Crystal, Space group, System, measured, Theory, Result
rutile GeO2, "P4_2/mnm, No. 136", -, "electronic permittivity = 4.1 (in the basal plane), refractive index = 2.016 (crystalline, 6-coordinated Ge, at 589 nm, mean over crystal directions if anisotropic)", PBE+D3(BJ)-ATM, lowest optical phonon at the zone centre (negative if imaginary) 146.1 cm⁻¹; mean electronic relative permittivity 4.522; long-wavelength refractive index (mean over directions) 2.127
ordered Ge0.5Si0.5O2, "C2, No. 5", "under biaxial strain of -3% in the (001) plane, other dimensions fixed", -, LDA, "energy relative to the unstrained cell 6.434 meV/atom; mean in-plane stress, positive in tension -2.579 GPa"
Y3Mn2Tl4Ga5, Immm, -, -, PBE, largest spin moment on one atom 3.350 μB
FePtCo6, "P4/mmm, No. 123", -, -, EAM (force field), bulk modulus 175 GPa